{"compound": "Na5C2N7", "space_group": "I4/mmm", "method": "r²SCAN", "shear modulus μ [GPa]": 25, "modulus of elasticity in tension [GPa]": 64}
{"compound": "alumotantite (TaAlO4)", "system": "temperature: 300", "method": "r²SCAN", "maximum directional lattice thermal conductivity at 300 K from the Boltzmann transport equation with r2SCAN [W m-1 K-1]": 14.02, "average lattice thermal conductivity κL at 300 K without isotope scattering (Boltzmann transport equation, r2SCAN) [W m-1 K-1]": 11.23, "r2SCAN BTE 4ph share of heat-carrying phonon scattering at T = 300 K [%]": 5.0, "cutoff MFP giving half of the total lattice thermal conductivity at 300 K by the BTE with the r2SCAN meta-GGA [nm]": 48.3, "r2SCAN-BTE κl ∥ a at 300 K [W m-1 K-1]": 14.02, "κL along b at 300 K (r2SCAN, phonon BTE) [W m-1 K-1]": 6.91, "experiment": "TaAlO4 (C2/m): thermal conductivity = 3.9 W/(m K) (polycrystal, 94.5% dense, 298 K, laser flash with DSC heat capacity)"}